First-principles data

compound  space group  functional  volume per atom [Å³/atom]  lab value
Ni2B  Pnma  DFT-r2SCAN  8.7  Ni2B (I4/mcm): volume = 8.82 Å³/atom (diffraction)